DFT results

When K₃Ac₂Te₄I (#166) is calculated with HSE06, the theoretical electronic band gap is 2.6 eV. We ran HSE06 on NiMn(BO3)2 (R-3) and found that its theoretical electronic band gap is 3.2 eV. We ran r²SCAN+U on TlMoF₆ (#71) and found that its theoretical electronic band gap is 1.7 eV. When Na₃RhH₄ (#139) (start: r²SCAN) is calculated with GW (G0W0@r²SCAN), the theoretical electronic band gap is 1.9 eV. When Ca₂CoMnO₆ (#14) is calculated with r²SCAN+U, the theoretical electronic band gap is 0.5 eV. When AgCdVO₄ (#63) is calculated with r²SCAN, the theoretical electronic band gap is 2.2 eV. We ran r²SCAN on GdOF (Cmcm) and found that its theoretical electronic band gap is 4.4 eV. When CrRh₂Te₄ (#12) is calculated with PBE, the theoretical electronic band gap is 0.0 eV. When KAg₂PO₄ (#121) is calculated with r²SCAN+rVV10, the theoretical electronic band gap is 1.2 eV. When Mg₄InSbTe₄ (#160) is calculated with HSE06, the theoretical electronic band gap is 1.5 eV. We ran HSE06 on BeF₂ (#199) and found that its theoretical electronic band gap is 10.6 eV. We ran r²SCAN+U+rVV10 on Na2MnF5 (P-1) and found that its theoretical electronic band gap is 1.9 eV. We ran r²SCAN on Hf₂Zr₃N₆ (#12) and found that its theoretical electronic band gap is 0.0 eV. We ran r²SCAN on Ta₃WC₃ (#123) and found that its theoretical electronic band gap is 0.0 eV. When RbPd₂AuS₄ (#65) is calculated with HSE06, the theoretical electronic band gap is 1.6 eV. When Li₅ON (#166) is calculated with HSE06, the theoretical electronic band gap is 3.3 eV. We ran HSE06 on Sr₂CuO₂Br (#166) and found that its theoretical electronic band gap is 4.2 eV. We ran HSE06 on TlIn₂AlF₆ (#139) and found that its theoretical electronic band gap is 2.5 eV. We ran HSE06 on NaRhSe₂ (#164) and found that its theoretical electronic band gap is 1.6 eV. When UCoGa5 (P4/mmm) is calculated with r²SCAN, the theoretical electronic band gap is 0.0 eV. Experimentally, it has a band gap of 0 eV (a metal, no gap). When Sc₃AlO₆ (#33) is calculated with HSE06, the theoretical electronic band gap is 6.1 eV. We ran DD-r²SCANH with spin-orbit coupling on SrCu₂SiS₄ (#121) and found that its theoretical electronic band gap is 2.7 eV. In the lab, SrCu2SiS4 (trigonal) shows a band gap of 3.4 eV. We ran HSE06 on K₂LiRhF₆ (#225) and found that its theoretical electronic band gap is 4.5 eV. We ran HSEsol on CaCd₂P₂ (#164) and found that its theoretical electronic band gap is 1.6 eV. Measurements on it find a band gap of 1.58 eV (powder, photoluminescence).